AuTe2I (space group Pmma, no. 51)
functional: rVV10
near-Fermi-level density of states (DOS, window half-width ≈ 0.4 eV): 0.197 states/eV per atom

α-Hf (10-10), 16.4-Å-thick slab
functional: r2SCAN meta-GGA
specific surface energy: 2.08 J/m²

ordered InGaMg0.5Cd0.5O4 (space group Pm, no. 6)
functional: DFT (PBE)
reciprocal of the direction-averaged inverse hole effective mass: 1.895 m0

Nb2S5 (100) (space group C2, no. 5), 15.6-Å-thick slab
functional: DFT (PBE)
conduction band minimum below the vacuum level: 5.62 eV

TiMo3C2N2 (11-20) (space group P-3m1, no. 164), 5.7-Å-thick slab
functional: DFT-LDA
vacuum work function: 4.18 eV

ZrTi2O (space group Cmmm, no. 65), neutral Zr monovacancy (4-fold site), 32-atom supercell
functional: r2SCAN meta-GGA
near-Fermi-level density of states (DOS, window half-width ≈ 0.4 eV): 0.728 states/eV per atom

ordered Mg0.5Zn0.5O (11-20) (space group R-3m, no. 166), 9.0-Å-thick slab
functional: DFT (PBE)
VBM depth below vacuum: 4.57 eV

CuSnO2 (space group P4mm, no. 99)
functional: PBE+D3(BJ)
remark: doubtful
cell length c: 4.035 Å

Mg3Au (space group P63/mmc, no. 194), Cu-for-Mg substitution (11-fold site), -0.8% (0001) epitaxial strain, dopant fraction 1/24
functional: PW91
remark: doubtful: it includes the strain energy of another functional's geometry
substitutional energy: 0.19 eV

BiSbSTe2 (space group R3m, no. 160), 2D sheet, layer count 3
functional: DFT-LDA
energy of cleavage: 0.49 J/m²

In2Al2BAs5 (space group Cm, no. 8)
functional: PBEsol+D3(BJ)
reciprocal of the direction-averaged inverse hole effective mass: 0.103 m0

GaAs, neutral H interstitial, 32-atom supercell
functional: r2SCAN meta-GGA
maximum displacement of a host atom from its unrelaxed position: 0.552 Å

GeIn2Te4 (space group R-3m), sheet, 1 layer
functional: r²SCAN+rVV10
ΔHf: -0.23 eV atom⁻¹

Ag (111), 9.6-Å-thick slab
functional: DFT (PBE)
specific surface energy: 0.76 J/m²
expt.: Ag (Fm-3m): mean surface energy = 1.14 J/m²

wurtzite GaN (space group P63mc), (10-10) surface, 8.3 Å film
functional: PBE0@PBE
conduction band minimum below the vacuum level: 3.34 eV
expt.: electron affinity = 4.06 eV ((10-10) face, scanning tunnelling spectroscopy in vacuum)

cotunnite-type SnCl2 (space group Pnma), In substituting for Sn, 1 in 8
functional: vdW-DF-cx
calculated largest Eg near the Fermi energy: 1.665 eV
calculated ε(lowest unoccupied) − ε(highest occupied): 0.224 eV
expt.: undoped SnCl2 (Pnma): band gap = 3.9 eV (300 K, diffuse reflectance)